First-principles data

formula  symmetry  case  expt.  functional  remark  bulk modulus B [GPa]
ordered Sc₀.₇₅Al₀.₂₅N  I4/mmm, #139  -  -  PBEsol  -  219
Al₃P₂N  Cmc2₁, #36  -  -  PBEsol  -  114
Mg2TeSe  Cm  -  -  PBEsol  -  41
RuCuAl  I4mm, #107  -  -  PET-OMat-S (machine-learned potential)  -  163
La₂BiSb  P4/mmm, #123  -  -  PBEsol  -  55
ordered Cs₀.₇₅Na₀.₂₅Cl  Pm-3m, #221  -  -  LDA  -  20
NbSiC₂  P-4m2, #115  -  -  PBEsol  -  197
KBiS2  R-3m  -  -  PET-OMAD-S (machine-learned potential)  -  40
Pt₃Au  Pm-3m, #221  -  -  PET-OMAD-S (machine-learned potential)  -  239
ScGaN2  R-3m  -  -  LDA  -  245
MoSi₃C₄  P3m1, #156  -  -  GFN1-xTB (tight binding)  -  165
TaW2  I4/mmm  -  -  PBEsol  -  285
VWSi₄  Cmmm, #65  -  -  PBEsol  -  209
rock-salt SrTe  Fm-3m, #225  biaxially strained by -1.2% in the (110) plane  SrTe (Fm-3m): bulk modulus = 40 GPa (powder, high-pressure X-ray diffraction)  PBEsol  -  38
ScInAlN₃  P3m1, #156  -  -  PET-OMAD-S (machine-learned potential)  -  209
InP  -  -  bulk modulus = 71 GPa (from measured elastic constants)  PBE  -  60
CdBeSeTe  P3m1, #156  -  -  PBEsol  -  50
ordered K₀.₇₅Na₁.₂₅S  P-43m, #215  -  -  PBEsol  doubtful: the cell is unstable against strain in DFT  25
TiSiC₂  P-4m2, #115  -  -  PBEsol  -  189
ZrCu2Zn  Fm-3m  -  -  PET-OMAD-S (machine-learned potential)  -  127
GaInN2  P-4m2  -  -  PBEsol  -  158
ordered Hf₀.₅Zr₀.₅N  P-6m2, #187  -  -  PBEsol  -  272
ZnO  -  [0001] axis strained uniaxially by +2.25%  unstrained ZnO (wurtzite, P63mc): bulk modulus = 142.4 GPa  PBEsol  -  142
Ca2TeSe  P4/mmm  -  -  PET-OMAD-S (machine-learned potential)  -  47